Computed values

1. monoclinic Ge2SnN4 [P21/m]: PBE0 theoretical lowest direct band-gap energy E_dir 2.998 eV
2. tetragonal Ca2ZnN2 [I4/mmm], +2.4% uniaxial strain along [110]: optB88-vdW theoretical lowest direct band-gap energy E_dir 1.030 eV [measured: unstrained Ca2ZnN2 (crystalline Ca2ZnN2, I4/mmm): smallest direct gap 1.9 eV (powder)]
3. orthorhombic KAg2I3 [Cmcm]: HSE06@PBE theoretical lowest direct band-gap energy E_dir 3.091 eV
4. tetragonal MgSn3O4 [P4mm]: PBE+rVV10L theoretical lowest direct band-gap energy E_dir 1.639 eV
5. wurtzite gallium nitride [P63mc]: revTPSS theoretical lowest direct band-gap energy E_dir 1.721 eV [measured: band gap 3.4 eV (2H)]
6. HfS2 [Fd-3m], -2% biaxial strain in the (111) plane: PBE0@PBE theoretical lowest direct band-gap energy E_dir 2.041 eV
7. Zr3TiSe8 [Pmm2]: HSEsol theoretical lowest direct band-gap energy E_dir 1.010 eV
8. trigonal Mg3CdZn2Se6 [P3m1], +1.12% shear strain between [1-100] and [0001]: HSE06@PBE theoretical lowest direct band-gap energy E_dir 2.051 eV
9. trigonal ordered Ga0.75Al0.25N [P3m1], +2.4% biaxial strain in the (10-10) plane, other dimensions held: r2SCAN theoretical lowest direct band-gap energy E_dir 2.343 eV [measured: Ga0.75Al0.25N (alloy, P63mc): band gap 3.95 eV (film, 106 nm, 300 K, spectroscopic ellipsometry)]
10. perovskite potassium zinc fluoride [Pm-3m], -2% uniaxial strain along [001]: rSCAN theoretical lowest direct band-gap energy E_dir 6.584 eV
11. wurtzite zinc sulphide, -1.2% biaxial strain in the (11-20) plane: r2SCAN theoretical lowest direct band-gap energy E_dir 2.634 eV [measured: unstrained ZnS (2H, P63mc): band gap 3.91 eV (2 K, gap at Gamma)]
12. rhombohedral ordered Zr1.5Hf1.5N4 [R-3m]: HSE06@PBE theoretical lowest direct band-gap energy E_dir 2.044 eV
13. zinc-blende GaP [F-43m]: HSE06 theoretical lowest direct band-gap energy E_dir 2.693 eV [measured: smallest direct gap 2.88 eV (0 K)]
14. SrAl2TiO6 [R32], at 7.5 GPa: HSE06 theoretical lowest direct band-gap energy E_dir 3.174 eV
15. monoclinic ordered Sn0.5Si0.5O2 [Pc], -1% biaxial strain in the (001) plane: HSE06@PBE theoretical lowest direct band-gap energy E_dir 4.549 eV
16. tetragonal BaCaTi2O6 [P4/mmm]: HSEsol theoretical lowest direct band-gap energy E_dir 3.505 eV
17. rhombohedral ordered Ga0.8In0.2N [R-3m], -0.5% biaxial strain in the (0001) plane: HSEsol theoretical lowest direct band-gap energy E_dir 2.186 eV [measured: Ga0.8In0.2N (alloy, P63mc): band gap 2.4 eV (film, 298 K, n-type, corrected for Fermi energy using interpolated electron mass, resonant Raman scattering)]
18. tetragonal ordered W0.5Mo0.5O3 [P4cc], -2.4% biaxial strain in the (001) plane, other dimensions held: HSE06@PBE theoretical lowest direct band-gap energy E_dir 2.615 eV
19. trigonal ordered Mg0.5Zn0.5Se [P3m1]: GLLB-SC theoretical lowest direct band-gap energy E_dir 3.078 eV
20. cubic ordered Mg0.75Zn0.25S [Pm-3m], -2.25% biaxial strain in the (001) plane: RPBE (remark: doubtful: the gap is so narrow that the bands may be crossed or inverted) theoretical lowest direct band-gap energy E_dir 0.360 eV
21. orthorhombic GeTi3O8 [C222], on the lattice of HfTi3O8: optB88-vdW theoretical lowest direct band-gap energy E_dir 2.328 eV
22. rhombohedral LaAgO2 [R-3m]: B3LYP theoretical lowest direct band-gap energy E_dir 4.803 eV
23. 1T-platinum disulfide, -1.2% biaxial strain in the (0001) plane: HSE06@PBE theoretical lowest direct band-gap energy E_dir 1.436 eV
24. cubic Ca2AuN [Fm-3m], at 7.5 GPa: LAK theoretical lowest direct band-gap energy E_dir 1.052 eV
25. monoclinic ordered Mg0.875Zn0.125O [P2/m], +3% biaxial strain in the (010) plane: HSE06@PBE theoretical lowest direct band-gap energy E_dir 4.968 eV
26. tetragonal Ba3In2O6 [I4/mmm], -2.4% biaxial strain in the (100) plane: PBEsol0 theoretical lowest direct band-gap energy E_dir 3.398 eV
27. BiSbTe3, two-dimensional crystal, +1.6% biaxial strain in its plane: GLLB-SC theoretical lowest direct band-gap energy E_dir 1.570 eV
28. cubic AlB3P4 [P-43m]: PBEsol theoretical lowest direct band-gap energy E_dir 0.833 eV
29. monoclinic ordered AlP0.5As0.5 [Cm], at 6 GPa: PBE0 theoretical lowest direct band-gap energy E_dir 3.037 eV
30. HfO2 [P42/nmc], -1.6% biaxial strain in the (001) plane: PBE theoretical lowest direct band-gap energy E_dir 4.658 eV [measured: unstrained HfO2 (phase not stated): smallest direct gap 5.9 eV]
31. tetragonal RbLaAu4O8 [I-4]: PBEsol theoretical lowest direct band-gap energy E_dir 1.645 eV
32. HfTi3O8 [C222], +0.75% uniaxial strain along [100]: PBEsol theoretical lowest direct band-gap energy E_dir 2.243 eV